First-principles data

| compound | space group | case | method | remark | result | experiment |
|---|---|---|---|---|---|---|
| InB3P2Sb2 | R3m | Cd_In, 1 in 4 | PET-OMat-S+D3(BJ) (machine-learned potential) | - | substitution energy 0.23 eV | - |
| GaAlO3 | R3m | sheet, 2 layers | PBE+D3(BJ) | - | mean distance to the nearest neighbour 1.835 Å; height between the outermost atoms 11.40 Å; mean spacing of the layers 6.959 Å | - |
| Al5GaInPAs6 | Cm | - | DFT-PBEsol | doubtful: it includes the strain energy of another functional's geometry | energy of formation -0.39 eV/atom | - |
| Al8SrBa | C2/m | - | DFT-PBE | - | volume 23.1 Å³/atom | - |
| beta-ThNi2P2 | - | substitutional barium impurity at the thorium site, x_Ba = 25% | DFT-r2SCAN | - | density of states within about 0.4 eV of the Fermi level 0.381 states/eV per atom | - |
| MgSiN2 | P3m1 | (11-20) surface, 6.2 Å film | DFT-PBEsol | - | electron affinity 3.10 eV | - |
| wurtzite GaSb | P63mc | (10-10) surface, 11.2 Å film | DFT (LDA) | - | theoretical band gap 0.37 eV | GaSb (P63mc): band gap = 0.84 eV (nanostructure, monochromated valence EELS onset) |
| Nb3Ta2TiN6 | P3m1 | - | vdW-DF-cx | - | density of states within about 0.4 eV of the Fermi level 0.302 states/eV per atom | - |
| rock-salt LiBr | Fm-3m | - | DFT-PBEsol | - | static permittivity 12.3 | static permittivity = 12.8 (NaCl structure, 200 K) |
| WTaN2 | P3m1 | - | DFT-PBEsol | - | lattice constant a 3.029 Å; lattice constant c 6.154 Å; density 13.34 g/cm³; mean distance to the nearest neighbour 1.961 Å; shortest distance between two atoms 1.941 Å | - |
| MgZn2O3 | P3m1 | - | DFT-PBEsol | - | lattice constant a 3.251 Å; lattice constant c 15.50 Å | - |
| SnSi2Ge3 | P3m1 | Si_Sn^{0}, 24-atom cell | optB88-vdW | - | density of states within about 0.4 eV of the Fermi level 0.075 states/eV per atom | - |